DFT results

rhombohedral Bi₂In₂Se₃ (R3̄m) | r²SCAN+rVV10 | calculated electronic band gap: 0.00 eV
KAu (Fm-3m) | DFT-HSE06 | calculated electronic band gap: 2.62 eV
CaGeN2 (I-42d), start: r²SCAN | GW (G0W0@r²SCAN) | calculated electronic band gap: 4.33 eV
rhombohedral cesium hexafluoroiodate(V) (CsIF₆) (R3̄) | DFT-HSE06 | calculated electronic band gap: 5.26 eV
rhombohedral Li₂C₆I (R3m) | r²SCAN+rVV10 | calculated electronic band gap: 0.00 eV
double perovskite Ba₂LuSbO₆ | G0W0 with spin-orbit coupling | calculated electronic band gap: 6.01 eV
orthorhombic ZnIBr (I2₁2₁2₁) | DFT-HSE06 | calculated electronic band gap: 4.23 eV
hexagonal sodium thiocarbonate (Na₂CS₃) (P6̄2m) | DFT-r2SCAN | calculated electronic band gap: 0.52 eV
LuCuO2 (R-3m) | DD-r²SCANH with spin-orbit coupling | calculated electronic band gap: 4.51 eV
hexagonal zirconium ruthenium phosphide | r²SCAN+rVV10 | calculated electronic band gap: 0.00 eV; vs observed: band gap = 0 eV (a metal, no gap)
monoclinic Li₄Ti₁₁B₆O₁₂ (P2₁/m) | DFT-r2SCAN | calculated electronic band gap: 0.00 eV
CsYS2 (R-3m) | DFT-HSE06 | calculated electronic band gap: 3.10 eV
trigonal Li₅BaF₇ (P31c) | DFT-HSE06 | calculated electronic band gap: 9.96 eV
rhombohedral SbSeS (R3m) | DFT-PBEsol | calculated electronic band gap: 0.00 eV
PdAl2S4 (I4/m) | r²SCAN+rVV10 | calculated electronic band gap: 2.02 eV
trigonal NbSeCl (P3̄m1) | r²SCAN+D4 | calculated electronic band gap: 0.81 eV
NaAu2As2 (Cmcm) | DFT-r2SCAN | calculated electronic band gap: 0.00 eV
orthorhombic Na₂SrZnSb₂ (Pmc2₁) | DFT-HSE06 | calculated electronic band gap: 0.63 eV
CaSc2O4 (Fd-3m) | DFT-HSE06 | calculated electronic band gap: 5.58 eV
hexagonal PrPd₂In (P6₃/mmc) | r²SCAN+rVV10 (remark: 4f levels left out) | calculated electronic band gap: 0.00 eV
ScInCl6 (R3) | DFT-HSE06 | calculated electronic band gap: 4.90 eV
Tl2GeF6 (Fm-3m) | DFT-HSE06 | calculated electronic band gap: 5.93 eV
trigonal SrZn₂N₂ (P3̄m1) | r²SCAN+rVV10 | calculated electronic band gap: 0.96 eV; vs observed: band gap = 1.6 eV (powder)
triclinic ordered Zr₀.₈₇₅Ti₀.₁₂₅O₂ (P1) | DFT-r2SCAN | calculated electronic band gap: 3.78 eV